Simulation summary

NaLuO2 (R3m), fixed NaScO2 cell
functional: B3PW91
calculated band gap: 6.2 eV

YNi3Ga2 (Cmmm)
functional: HSE06
calculated band gap: 0.0 eV

Au2In2SnSb (P-4m2)
functional: HISS
calculated band gap: 0.0 eV

zinc molybdate (I41/a)
functional: vdW-DF3-opt2
calculated band gap: 1.6 eV
measured: ZnMoO4 (P2/c): band gap 3.17 eV (powder, diffuse reflectance)

HfScCu (I4mm), on the lattice of HfTiCu
functional: HSE06
calculated band gap: 0.0 eV

CuZn2Ge (P63/mmc), fixed IrZn2Ge cell
functional: r2SCAN
calculated band gap: 0.0 eV

chalcopyrite zinc tin nitride, at 5 gigapascals
functional: GW (G0W0 from r2SCAN)
calculated band gap: 1.1 eV

Ca2Cd3Se4Te (Cm), +2.25% uniaxial strain along [100]
functional: CAM-B3LYP
calculated band gap: 3.7 eV

Sc3Pb2 (R-3m)
functional: HISS
calculated band gap: 0.0 eV

chalcopyrite silver aluminum selenide (I-42d), at 1 gigapascals
functional: GLLB-SC
calculated band gap: 2.6 eV
measured: AgAlSe2 (chalcopyrite, I-42d) at ambient pressure: band gap 2.55 eV

InGaAl2P4 (P-42m), +0.8% [001] uniaxial strain
functional: r2SCAN
calculated band gap: 1.8 eV

Po3TeCl4 (Cm)
functional: r2SCAN+D3(BJ)
calculated band gap: 0.8 eV

InGa2AlSb2As2 (Cm), -2% uniaxial strain along [001]
functional: HSE06
calculated band gap: 0.9 eV

Ba4SiGeO8 (Pmn21)
functional: PBE0-1/3
calculated band gap: 7.7 eV

CaO (P42/mnm)
functional: HSE06
calculated band gap: 4.5 eV
measured: CaO (Fm-3m): band gap 7.0 eV

spinel Sn3N4 (Fd-3m)
functional: B3PW91
calculated band gap: 2.0 eV
measured: band gap 1.6 eV (γ, spinel, direct, approximate)